Simulation summary

DFT (PBE) gives the (010) surface of Ag2CuSn in P21/m (7.0 Å film) a mean distance to the nearest neighbour of 2.783 Å, a distance between the film's outermost nuclei of 5.033 Å and a shortest distance between two atoms of 2.687 Å.
PET-MAD-S 1.6+D3(BJ) (machine-learned potential) predicts that chalcopyrite CuGaSe₂ in #122 has a volume of 21.5 Å³/atom. Experiment gives CuGaSe2 (I-42d) a volume of 21.76 Å³/atom (293 K, diffraction).
DFT (PBE) gives the rutile VO₂(001) surface in #136 (d_slab = 7.1 Å) a mean distance to the nearest neighbour of 1.836 Å, a distance between the film's outermost nuclei of 5.667 Å and a shortest distance between two atoms of 1.772 Å.
DFT-LDA predicts that the rutile GeO₂(100) surface in #136 (d_slab = 9.0 Å) has an ionization potential of 8.60 eV.